DFT results

HfGaS₄Cl (Pmmn) by r2SCAN+rVV10 -> smallest vertical gap to the next band up among states near the conduction band edge 0.14 eV, minimum energy spacing between the highest and second-highest valence bands near the band edge 0.08 eV, mean conduction-band effective mass parallel to the layers 0.36 m_e
Zn₄KAsP₂ (R3̄m) by PBEsol -> ρ 4.52 g cm⁻³
Bi₂IBr (C2/m), temperature: 600, bands: hse06, doping: 20 by Boltzmann transport at a constant relaxation time (r2SCAN's bands fitted to HSE06's, with spin-orbit coupling) -> Seebeck coefficient at 600 K and a hole concentration of 10²⁰ cm⁻³ in the constant relaxation time approximation 121 μV K⁻¹, hole m*_cond at p = 10²⁰ cm⁻³ and 600 K 0.36 m_e, p-type Fermi surface complexity factor Nv*K* at 10²⁰ cm⁻³ and 600 K 2.0, (S²σ)_max for hole doping (CRTA, τ = 10 fs, T = 600 K) 12.1 μW/(cm K²), doping-optimized p-type power factor along the most favorable axis at 600 K for a 10 fs scattering time 36.6 μW/(cm K²), p-type power factor anisotropy at 600 K (best-axis peak over worst-axis value at the same doping) 264.2
thorium rhodium hydride ThRhH₆ (F4̄3m) by PBEsol with the coupling to phonons -> Sommerfeld coefficient 4.45 mJ/(mol K²)
tin fluoride SnF₂ (P4/mbm) by r2SCAN+rVV10 -> average volume per atom 16.5 Å³/atom [experiment: SnF2 (P212121): volume 18.11 Å³/atom (diffraction)]
CdI₂O₆ (P1) by PBEsol -> max. thickness-shear k² 32.2 %, maximum effective transverse piezoelectric coefficient e31,f 0.37 C/m2, (e31,f²/ε)_max 1.1 GPa
calcium rhenium hydride CaReH₈ (Cm) by the learned potential PET-MAD, at its own relaxed structure and not DFT's -> volume after relaxation with a machine learning potential 8.13 Å³/atom, formation energy from a machine learning potential at its own optimized geometries -0.226 eV per atom, machine-learned force field energy above the hull of competing phases at MLFF-optimised geometries 54 meV atom⁻¹
SrAg₂Tl intermetallic (Fm3̄m) by r2SCAN -> average volume per atom 24.6 Å³/atom
CsInSBr2 (Pnma) by an optimally tuned hybrid with spin-orbit coupling -> calculated Eg 4.52 eV
KZnP (P63/mmc) by r2SCAN+rVV10 -> E_f -0.58 eV per atom
rubidium palladium antimonide RbPd₂Sb₂ (C2/m) by r2SCAN -> magnetic moment per atom 0.00 Bohr magnetons per atom
RbMg₄PbBi₂ intermetallic (P4/mmm) by r2SCAN+rVV10 -> average volume per atom 30.7 Å³/atom
GeOF2 (C2/c) by HSE06 -> calculated Eg 4.62 eV
Nb₅W intermetallic (Cmmm) by PBEsol with the coupling to phonons -> Sommerfeld coefficient 31.58 mJ/(mol K²)
MoTe₃SeI (P1̄) by r2SCAN -> electron effective mass m* 0.45 m_e
NiIrBe₂ intermetallic (Fm3̄m) by r2SCAN -> ρ 11.42 g cm⁻³, E_compound − E_competing phases -55 meV atom⁻¹, atomisation energy per atom 5.44 eV per atom, density of states at the Fermi energy 0.24 per eV per atom
zirconium selenide Zr₂Se (Pnnm) by r2SCAN -> ρ 7.14 g cm⁻³, E_compound − E_competing phases -14 meV atom⁻¹, atomisation energy per atom 5.69 eV per atom, density of states at the Fermi energy 0.60 per eV per atom
CaCl2 (Pa-3) by r2SCAN -> average volume per atom 25.9 Å³/atom [experiment: CaCl2 (Pnnm): volume 28.09 Å³/atom (diffraction)]
Pt₂AgIn intermetallic (I4/mmm) by r2SCAN -> E_f -0.37 eV per atom
Ge₂Sb₂Se₃S₂ (P3̄m1) by optB86b-vdW -> magnetic moment per atom 0.00 Bohr magnetons per atom
InBa₂SbO₆ (Fm3̄m) by GW (G₀W₀@r2SCAN) -> calculated Eg 3.09 eV
palladium platinum telluride PdPtTe₃ (R3̄m) by r2SCAN, with a core hole -> average Te 3d5/2 core-electron binding energy (CEBE) in the core-hole approach 572.88 eV, ΔEB of Te 3d5/2 (max − min over sites) 0.44 eV
Li₂Sc₂Zr₂Pt₅ intermetallic (I4/mmm) by r2SCAN -> spectral bandwidth of optical hyperbolicity 0.00 eV, chroma √(a*² + b*²) 15, perceptual lightness L* 71, CIELAB a* 5, color coordinate b* 15, minimum principal-axis plasma energy ħω_p,min 1.95 eV
Ag₃SBr₃Cl (C2), treated as non-magnetic by r2SCAN+rVV10 -> ρ 5.35 g cm⁻³, atomisation energy per atom 2.67 eV per atom